## triclinic magnesium molybdenum sulfide MgMo3S4 (P-1)
HSE06 results
calculated smallest direct band-gap energy Eg,dir: 2.23 eV
calculated band gap with SOC: 2.06 eV

## monoclinic lithium thallium protactinium fluoride LiTl11Pa4F32 (Pm)
PBE0 results
net spin moment: 0.0 μB per atom

## trigonal Sc2CI2 (P-3m1)
r2SCAN+D4 results
B0: 40 GPa

## orthorhombic zirconium rhodium arsenide ZrRhAs (Pnma)
r2SCAN results
mean atomic volume: 17 Å3/atom

## orthorhombic silver zinc oxide Ag2ZnO4 (Fddd)
r2SCAN results
mean atomic volume: 13 Å3/atom

## triclinic Sc13Ru7IrPt6Si(0 1 -1) slab (P1)
r2SCAN results
specific surface energy: 2.0 J m-2

## tetragonal intermetallic HoNi6Pt24Pb (P4/mmm)
r2SCAN results
remark: 4f moments left out
net spin moment: 0.0 μB per atom

## orthorhombic ruthenium rhodium germanide Ru7RhGe12 (P2_12_12)
r2SCAN results
mean atomic volume: 15 Å3/atom

## monoclinic As4S3 (P2_1/m)
r2SCAN+rVV10 results
calculated density: 3.53 g/cm3
atomization energy per atom: 3.19 eV per atom
experimental value: As4S3 (dimorphite, Pnma): density = 3.58 g/cm³

## monoclinic KErSi2O6 (C2/c), H interstitial defect
derived from HSE06, and from the study of a defect (r2SCAN, against HSE06's band edges) results
remark: 4f levels left out
defect formation energy of hydrogen in the +1 charge state at the hydrogen donor transition level: 2.49 eV

## cubic intermetallic YMg2 (Fd-3m)
r2SCAN results
net spin moment: 0.0 μB per atom

## monoclinic titanium tantalum tungsten nitride Ti8TaW11N20 (Pm)
r2SCAN results
E_f: -1.1 eV per atom

## tetragonal rubidium niobium oxide RbNbO3 (P4mm)
r2SCAN results
elastic shear modulus: 32 GPa
elastic modulus: 83 GPa

## orthorhombic zirconium gallium oxide Zr3GaO (Cmcm)
r2SCAN results
calculated density: 7.04 g/cm3
E_hull (compound itself excluded from the hull): -2 meV per atom
atomization energy per atom: 6.05 eV per atom
DOS(EF): 0.47 per eV per atom

## monoclinic titanium niobium chloride Ti2NbCl3 (C2/m)
r2SCAN+D4 results
net spin moment: 0.0 μB per atom

## BeP2N4 (R-3)
r2SCAN+rVV10 results
mean atomic volume: 9 Å3/atom

## TiSb (P213), (201) surface
r2SCAN results
specific surface energy: 1.1 J m-2

## Ag2HgGeTe2S2 (C2), S vacancy
the study of a defect in DD-RSH-CAM (with r2SCAN+rVV10's lattice and size correction) results
depth of the deepest anion vacancy level from the nearest band edge (DD-RSH-CAM): 0.13 eV
depth of the defect donor level below the conduction band edge (DD-RSH-CAM functional): 0.92 eV

## hexagonal molybdenum boride MoB2 (P6_3/mmc)
r2SCAN results
mean atomic volume: 10 Å3/atom
experimental value: MoB2 (P6/mmm): volume = 8.36 Å³/atom (diffraction)

## hexagonal lithium gallium nitride Li3Ga2N3(10-10) slab (P6_3mc)
r2SCAN results
specific surface energy: 1.0 J m-2

## tetragonal intermetallic V6WRu(1 1 6) slab (I4/mmm)
r2SCAN results
specific surface energy: 3.2 J m-2

## tetragonal cobalt vanadium fluoride Co2VF6 (P4_2/mnm), neutral Co vacancy defect, cobalt chemical potential at its upper limit
r2SCAN+U results
formation energy E_f: 0.9 eV

## GaAs (Pnma), (100) surface
r2SCAN+rVV10 results
specific surface energy: 0.4 J m-2
experimental value: GaAs (zinc-blende, F-43m): surface energy = 0.86 J/m² ((110) face)

## Zr4C2ON (R-3m), (0001) surface
r2SCAN results
specific surface energy: 1.3 J m-2